PET-OMat-S (machine-learned potential) run on LaTlSe2 (R-3m) finished: energy of formation = -1.5 eV per atom
PET-OMat-S (machine-learned potential) run on Y2Zn2In (P4/mbm) finished: volume = 23 Å³ per atom
PET-OMat-S (machine-learned potential) run on HgAsP (P3m1) (remark: doubtful: it relaxed to a cell whose proportions differ from the given one's by over 8%) finished: volume = 28 Å³ per atom
r2SCAN0 run on wurtzite zinc polonide, +2% biaxial strain in the (0001) plane finished: calculated smallest direct gap = 1.308 eV, energy relative to the unstrained cell = 7.425 meV/atom, mean in-plane stress, positive in tension = 1.953 GPa
DFT-r2SCAN run on Sc2CoGaGe (C2/m) finished: lattice constant a = 9.812 Å, lattice constant b = 4.002 Å, lattice constant c = 9.687 Å, density = 5.668 g/cm³, mean distance to the nearest neighbour = 2.533 Å, β of the conventional cell = 116.2 °
r2SCAN+D3(BJ) run on bismuth indium yttrium telluride BiIn2YTe6 (Cm) finished: density = 6.373 g/cm³, mean distance to the nearest neighbour = 2.938 Å, lattice constant a = 21.16 Å, lattice constant b = 4.273 Å, lattice constant c = 7.563 Å, β of the conventional cell = 99.71 °
DFT-r2SCAN run on MgZn3C4N8 (R-3m) finished: calculated band gap = 2.5 eV
DFT-r2SCAN run on intermetallic VRh3 (Pm-3m) finished: volume = 13 Å³ per atom [experiment: volume 13.55 Å³/atom (diffraction)]
LAK run on Na2CdGeS4 (Pmn21) finished: mean electron mass = 0.29 electron masses
HSEsol run on cesium thallium silver bromide CsTlAg2Br4 (I222) finished: calculated smallest direct gap = 3.986 eV, hole mass (harmonic mean over directions) = 0.685 m_e
BEEF-vdW run on intermetallic Fe4Co3Pd (I4/mmm) finished: density of states within about 0.2 eV of the Fermi level = 0.747 states/eV per atom, spin polarisation near the Fermi level = -65.68 %, largest spin moment on one atom = 2.753 μB
SevenNet-l3i5 (machine-learned potential) run on indium gallium antimonide In3Ga2Sb5 (C2) finished: elastic Debye temperature = 168.9 K